A neutral silicon vacancy defect (site 2 of 3) in SiC (space group C2) (30-atom host supercell) was studied in DFT (PBEsol), where its average DOS within approximately ±0.4 eV of the Fermi level equals 0.134 states/eV per atom.

Ni₃AgZn₄(010) surface (space group Cmmm) (film 18.0 angstroms in thickness) was studied in DFT (PBE), where its average DOS within approximately ±0.2 eV of the Fermi level equals 0.423 states/eV per atom.

LaYO₃ (space group P3m1) was studied in WC (remark: doubtful: it includes the strain energy of another functional's geometry), where its formation enthalpy equals -3.62 eV per atom.

Within DFT-LDA, ordered Sn₀.₇₅Ge₀.₂₅O₂ (space group I-42m) is found to have a formation enthalpy of -1.77 eV per atom.

Within HSE06@PBE, the (11-20) surface of InGaN2 (space group P3m1) (6.7 Å film) is found to have a calculated direct band gap of 1.841 eV. Measurements on In0.5Ga0.5N (alloy, wurtzite, P63mc) find a band gap of 1.75 eV (film, 295 K, optical absorption).

Within r²SCAN+rVV10, monoclinic Ga₂S₃ (space group Cc) is found to have a bulk modulus of 42 GPa. Measurements on it find a bulk modulus of 49 GPa (powder, high-pressure X-ray diffraction data of Lai et al.).

A (10-10) thin film of GaN (ca. 14 Å thick, outermost gallium exchanged for boron) was studied in DFT (PBEsol), where its CBM depth below vacuum equals 4.04 eV.

A 2D sheet of 6H-CdI₂ (space group P3m1) (thickness of 2 layers) was studied in r²SCAN+D4, where its CBM depth below vacuum equals 3.83 eV.